Simulation summary

crystal; space group; case; method; remark; result; lab value
tetragonal Zn2HfSc; P4/mmm; (110)-oriented surface, 6.9 Å film; HSE; -; density of electronic states g(E) within roughly 0.2 eV on either side of the Fermi level 0.803 states/eV per atom; -
trigonal Al3Cu3Ir2; P3m1; (11-20)-oriented surface, 6.2 Å film; GGA-PBEsol; -; density of electronic states g(E) within roughly 0.2 eV on either side of the Fermi level 0.423 states/eV per atom; -
tetragonal GaFeV; I4mm; -; r²SCAN+rVV10; -; "density of electronic states g(E) within roughly 0.2 eV on either side of the Fermi level 0.494 states/eV per atom; average electron speed at the Fermi level 2.236 10⁵ m/s"; -
YGe; Pnma; (100) surface, 15.8 Å film; LDA; -; density of electronic states g(E) within roughly 0.2 eV on either side of the Fermi level 0.629 states/eV per atom; -
orthorhombic PtTe5; Cmmm; -; optB86b-vdW; -; density of electronic states g(E) within roughly 0.2 eV on either side of the Fermi level 0.275 states/eV per atom; -
tetragonal Co2CaP2; I4/mmm; -; r²SCAN+rVV10; -; "density of electronic states g(E) within roughly 0.2 eV on either side of the Fermi level 0.453 states/eV per atom; electron spin polarization in an energy window around EF 22.82 %; maximum site-projected spin moment 0.688 Bohr magnetons"; ordered moment = 0.32 μB (for Co, by neutron diffraction, on a powder)
AgCrTe2; R-3m; (10-10) surface, 3.4 Å film; MS1; -; "density of electronic states g(E) within roughly 0.2 eV on either side of the Fermi level 0.523 states/eV per atom; electron spin polarization in an energy window around EF 69.97 %; maximum site-projected spin moment 3.637 Bohr magnetons"; -
tetragonal Au2MgCa; P4/mmm; (110)-oriented surface, 12.1 Å film; HSE; doubtful; density of electronic states g(E) within roughly 0.2 eV on either side of the Fermi level 0.428 states/eV per atom; -
tetragonal PtMo4Ta5; P4/mmm; (101)-oriented surface, 12.6 Å film; r²SCAN+SOC; doubtful: the cells may differ in a second way, such as a distortion that only some of them made, so their differences needn't come from the stated change; density of electronic states g(E) within roughly 0.2 eV on either side of the Fermi level 0.681 states/eV per atom; -
tetragonal Ga2MoNb2; P4/mbm; (101)-oriented surface, 9.3 Å film; HISS; -; density of electronic states g(E) within roughly 0.2 eV on either side of the Fermi level 0.446 states/eV per atom; -
tetragonal BiNbZr2; P4/mmm; (110)-oriented surface, 15.5 Å film; AM05; -; density of electronic states g(E) within roughly 0.2 eV on either side of the Fermi level 0.793 states/eV per atom; -
tetragonal MnHf2B2; P4/mbm; -; r²SCAN; -; "density of electronic states g(E) within roughly 0.2 eV on either side of the Fermi level 0.321 states/eV per atom; Hill-averaged shear modulus GH 167.7 GPa; E_Hill 399.8 GPa; elastic constant C11 392.3 GPa; elastic constant C12 132.3 GPa; elastic constant C13 119.5 GPa"; -
AlMo; -; (100)-oriented film, about 8 Å thick, with Pt for the outermost Al; HSE; -; density of electronic states g(E) within roughly 0.2 eV on either side of the Fermi level 0.397 states/eV per atom; -
TiFe2Al5; I4/mmm; (100) surface, 9.8 Å film; r²SCAN; -; "density of electronic states g(E) within roughly 0.2 eV on either side of the Fermi level 0.435 states/eV per atom; electron spin polarization in an energy window around EF -24.04 %; maximum site-projected spin moment 2.672 Bohr magnetons"; -
orthorhombic Pt3Co; Pmmm; -; vdW-DF; -; "density of electronic states g(E) within roughly 0.2 eV on either side of the Fermi level 1.189 states/eV per atom; average electron speed at the Fermi level 3.296 10⁵ m/s; electron spin polarization in an energy window around EF -26.51 %; maximum site-projected spin moment 1.957 Bohr magnetons"; Pt3Co (Cu3Au type, Pm-3m): ordered moment = 1.64 μB (for Co, atomically ordered)
TaNiGa; I4mm; (110) surface, 12.1 Å film; LDA; -; density of electronic states g(E) within roughly 0.2 eV on either side of the Fermi level 0.629 states/eV per atom; -
trigonal Al2NiTi; P3m1; (11-20)-oriented surface, 8.4 Å film; vdW-DF-cx; -; density of electronic states g(E) within roughly 0.2 eV on either side of the Fermi level 0.782 states/eV per atom; -
orthorhombic W6NbTa; Imm2; (100)-oriented surface, 7.9 Å film; HSE12s; -; density of electronic states g(E) within roughly 0.2 eV on either side of the Fermi level 0.770 states/eV per atom; -
tetragonal AlMoTaTi; P4mm; (110)-oriented surface, 6.9 Å film; GGA-PBEsol; -; density of electronic states g(E) within roughly 0.2 eV on either side of the Fermi level 1.041 states/eV per atom; -
tetragonal IrSrGe3; I4mm; -; r²SCAN+SOC; -; density of electronic states g(E) within roughly 0.2 eV on either side of the Fermi level 0.344 states/eV per atom; -
rhombohedral Co2Fe2Ge; R-3m; (0001)-oriented surface, 4.1 Å film; WC; -; "density of electronic states g(E) within roughly 0.2 eV on either side of the Fermi level 0.788 states/eV per atom; electron spin polarization in an energy window around EF -11.33 %; maximum site-projected spin moment 2.862 Bohr magnetons"; -
orthorhombic Mo4Nb; Fmmm; (010)-oriented surface, 4.5 Å film; r²SCAN; -; density of electronic states g(E) within roughly 0.2 eV on either side of the Fermi level 0.859 states/eV per atom; -
Hf3IrAu2Al3; P-62m; (10-10) surface, 5.8 Å film; HISS; -; density of electronic states g(E) within roughly 0.2 eV on either side of the Fermi level 0.492 states/eV per atom; -
MgLa3Zn4; R-3m; (10-10) surface, 5.8 Å film; HSE; -; density of electronic states g(E) within roughly 0.2 eV on either side of the Fermi level 0.723 states/eV per atom; -
tetragonal W2B; I4/mcm; (101)-oriented surface, 5.4 Å film; AM05; -; density of electronic states g(E) within roughly 0.2 eV on either side of the Fermi level 0.715 states/eV per atom; -
monoclinic AlIn2F6; C2/m; (010)-oriented surface, 3.6 Å film; r²SCAN; -; density of electronic states g(E) within roughly 0.2 eV on either side of the Fermi level 0.060 states/eV per atom; -
ZrCr2S4; -; (001)-oriented film, about 11 Å thick (on the ordered crystal's own axes), with O for the outermost S; LDA; -; "density of electronic states g(E) within roughly 0.2 eV on either side of the Fermi level 0.504 states/eV per atom; electron spin polarization in an energy window around EF 11.74 %; maximum site-projected spin moment 2.512 Bohr magnetons"; -
tetragonal IrFeLaSi2; I-4m2; -; r²SCAN+rVV10; -; density of electronic states g(E) within roughly 0.2 eV on either side of the Fermi level 0.497 states/eV per atom; -
rhombohedral Ir3Ru; R-3m; (11-20)-oriented surface, 4.0 Å film; GGA-PBEsol; -; density of electronic states g(E) within roughly 0.2 eV on either side of the Fermi level 1.143 states/eV per atom; -
tetragonal SnSr2Sb2; P4/mbm; (100)-oriented surface, 16.4 Å film; r²SCAN+SOC; doubtful; density of electronic states g(E) within roughly 0.2 eV on either side of the Fermi level 0.266 states/eV per atom; -
RhIn4; P4/mmm; (001) surface, 6.0 Å film; LDA; -; density of electronic states g(E) within roughly 0.2 eV on either side of the Fermi level 1.006 states/eV per atom; -
Y4RhNi; C2/c; (110) surface, 12.4 Å film; HSE; -; density of electronic states g(E) within roughly 0.2 eV on either side of the Fermi level 0.745 states/eV per atom; -